First-principles data

| Formula | Symmetry | Case | Theory | Remark | Result | measured |
|---|---|---|---|---|---|---|
| CSe2 | P42/mnm | - | HSE06+BSE | - | binding energy of the lowest direct exciton 1.743 eV; energy of the lowest bright exciton 2.630 eV | - |
| Nb3CrAl2B2 | P3m1 | - | PET-OMat-S (machine-learned potential) | - | formation energy -0.3 eV/atom | - |
| MgPd5Ag2 | I4/mmm | - | DFT (PBEsol) | - | density of states within about 0.2 eV of the Fermi level 0.790 states/eV per atom; shear modulus (Hill average) 51.53 GPa; Young's modulus (Hill average) 139.2 GPa; elastic constant C11 191.5 GPa; elastic constant C12 139.5 GPa; elastic constant C13 134.8 GPa | - |
| Cs3RbOCl2 | Immm | - | AM05 | - | volume 37 Å³/atom | - |
| ScAg2O4 | I41/a | -1.5% uniaxial strain along [001] | PET-MAD-S 1.6 (machine-learned potential) | - | volume 11 Å³/atom | - |
| RbAgC2 | P4/mmm | - | DFT (PBEsol) | - | volume 26 Å³/atom | - |
| Ba2RuFeSe6 | Fm-3m | - | DFT (r2SCAN) | doubtful | volume 25 Å³/atom | - |
| CaTeF6 | Immm | on the lattice of SrTeF6 | HSE12 | - | computed band gap 6.1 eV | - |
| Au5Ag4Sb | P3m1 | under 16 GPa | hybrid DFT (HSE06) | - | computed band gap 0.0 eV | - |
| YPd2Sn2 | I4/mmm | keeping the YPd2Ge2 lattice | DFT (r2SCAN) | - | mean distance to the nearest neighbour 2.632 Å; mean distance from the Sn site to its 5 nearest neighbours 2.482 Å | - |
| YAgAl | P-62m | - | PET-OMat-S (machine-learned potential) | - | volume 21 Å³/atom | - |
| VAg4 | C2/m | - | DFT (LDA) | - | density of states within about 0.4 eV of the Fermi level 0.754 states/eV per atom; largest spin moment on one atom 2.434 μB | - |
| Ruddlesden–Popper Li2SrNb2O7 | I4/mmm | (001)-plane biaxial strain: +1% | hybrid DFT (HSE06) | - | volume 12 Å³/atom | unstrained Li2SrNb2O7 (I4/mmm): volume = 11.76 Å³/atom (diffraction) |
| Pd9AuSn2 | P4/mmm | - | hybrid DFT (HSE06) | - | computed band gap 0.0 eV | - |
| NaIF | I4/mmm | - | SCAN | - | computed band gap 0.5 eV | - |
| Y2Pt | Pnma | +1% biaxial strain in the (100) plane | DFT (r2SCAN) | - | density of states within about 0.4 eV of the Fermi level 0.894 states/eV per atom; energy relative to the unstrained cell 1.703 meV/atom; mean in-plane stress, positive in tension 1.138 GPa | - |
| Ba2ScAuS6 | Fm-3m | - | MS-PBEl | doubtful: it includes the strain energy of another functional's geometry | formation energy -1.1 eV/atom | - |
| CaNiGa6 | P4/mmm | - | DFT (PBEsol) | - | bulk modulus 78 GPa | - |
| CIN | Pmmn | under 1.5 GPa | PBEsol+D3(BJ) | - | hole mass (harmonic mean over directions) 0.760 m_e | - |
| tetragonal scheelite BiVO4 | I41/a | - | DSH | - | computed band gap 4.0 eV | - |
| TiGeO4 | Cm | - | DFT (r2SCAN) | doubtful: two programs disagree under PBEsol | electron effective mass 4.45 m_e | - |
| Ga4Se3S2 | C2/m | - | PET-OMat-S (machine-learned potential) | - | bulk modulus 27 GPa | - |
| La3Y2LuO9 | P3m1 | -0.75% biaxial strain in the (10-10) plane | DFT (PBEsol) | - | energy relative to the unstrained cell 0.581 meV/atom; mean in-plane stress, positive in tension -0.748 GPa | - |
| YNiSn2 | Cmcm | - | SG4 | - | density of states within about 0.2 eV of the Fermi level 0.421 states/eV per atom | - |
| NbTi6Mo | P4/mmm | keeping the NbW6Mo lattice | DFT (r2SCAN) | - | density of states within about 0.2 eV of the Fermi level 1.838 states/eV per atom | - |
| anti-NiAs-type rhodium monoboride | - | - | DFT (r2SCAN) | - | density of states within about 0.2 eV of the Fermi level 0.125 states/eV per atom | - |
| Ba3Cu4Sb4 | C2/m | - | MACE-MPA-0 (machine-learned potential) | - | lowest optical phonon at the zone centre (negative if imaginary) 21.19 cm⁻¹ | - |
| Ni4SiGe3 | Pm | (010)-plane biaxial strain: +1.5% | DFT (r2SCAN) | doubtful | energy relative to the unstrained cell 3.418 meV/atom | - |
| H6InGaN2F6 | Cm | (001)-plane biaxial strain: -1% | HSE06@PBE | - | computed smallest direct gap 6.800 eV | - |
| NiTlSe | C2/m | - | DFT (r2SCAN) | - | formation energy -0.3 eV/atom | - |
| SiGe7 | P-4m2 | - | B3PW91 | - | computed smallest direct gap 1.439 eV | - |
| Mg2RhCuO6 | R3 | uniaxial strain ∥ [11-20]: +2% | DFT (r2SCAN) | doubtful: the average over energy may be far from the value at the Fermi level itself, and can even change the other way | density of states within about 0.2 eV of the Fermi level 0.561 states/eV per atom | - |